DFT-PBEsol run on HfSnPt2S8 [C2/m] finished: volume per atom = 21.0 Å3/atom
DFT-HSE06 run on HfNiC2 [P4/nmm] finished: calculated band gap Eg = 0.00 eV
DFT-PBEsol run on Nb3Ru4In [R-3m], +1.5% biaxial strain in the (0001) plane, other dimensions held finished: mean density of states in a window of roughly ±0.2 eV centred on EF = 1.096 states/eV per atom, E_strained − E_unstrained = 11.37 meV/atom, mean in-plane stress σ∥ (positive = tensile) = 7.243 GPa
DFT-r2SCAN run on body-centered cubic niobium, -3% uniaxial strain along [001], other dimensions held finished: mean density of states in a window of roughly ±0.2 eV centred on EF = 1.442 states/eV per atom, avg. Fermi velocity vF = 5.831 10⁵ m/s, E_strained − E_unstrained = 12.97 meV/atom, longitudinal stress in uniaxial tension (+) or compression (−) = -8.145 GPa
rev-vdW-DF2 run on AlS2 [P-1] finished: volume per atom = 22.1 Å3/atom
DFT-HSE06 run on Sr2PbO4 (strontium orthoplumbate) [P21/c] finished: volume per atom = 17.2 Å3/atom [experiment: Sr2PbO4 (Pbam): volume = 15.47 Å³/atom (diffraction)]
PET-OMAD-S+D3(BJ) (machine-learned potential) run on SrPbMgH6 [P3m1], +3.6% shear strain between [0001] and [1-100] finished: E_strained − E_unstrained = 1.477 meV/atom, τ_shear = 1.243 GPa
vdW-DF-C09 run on K2CdTiO4 [I-4], +3.38% shear strain between [001] and [110] (remark: doubtful) finished: direction-averaged hole mass mh (harmonic mean) = 5.046 m0
MACE-MPA-0 (machine-learned potential) run on α-gallium oxide [R-3c] finished: enthalpy of formation = -1.99 eV atom⁻¹ [experiment: Ga2O3 (β, C2/m): formation enthalpy = -260.3 kcal/mol (298 K)]
PET-OMat-S (machine-learned potential) run on Y3Sc3Ga2N8 [R3m] finished: volume per atom = 12.3 Å3/atom
DFT-PBEsol run on cubic Heusler Mn3Ga finished: mean density of states in a window of roughly ±0.2 eV centred on EF = 1.099 states/eV per atom, avg. Fermi velocity vF = 1.501 10⁵ m/s, largest on-site spin moment = 2.512 μB [experiment: Mn3Ga (I4/mmm): ordered moment = 2 μB (powder, for Mn, neutron diffraction)]
DFT-PBEsol run on MgB2GeO6 [R-3] finished: elastic stiffness coefficient c13 = 72.75 GPa, elastic stiffness coefficient c33 = 223.1 GPa, elastic stiffness coefficient c44 = 72.18 GPa, Hill-averaged Poisson ratio = 0.243, longitudinal sound speed in the polycrystalline material = 8.509 km s⁻¹, polycrystalline shear wave velocity = 4.958 km s⁻¹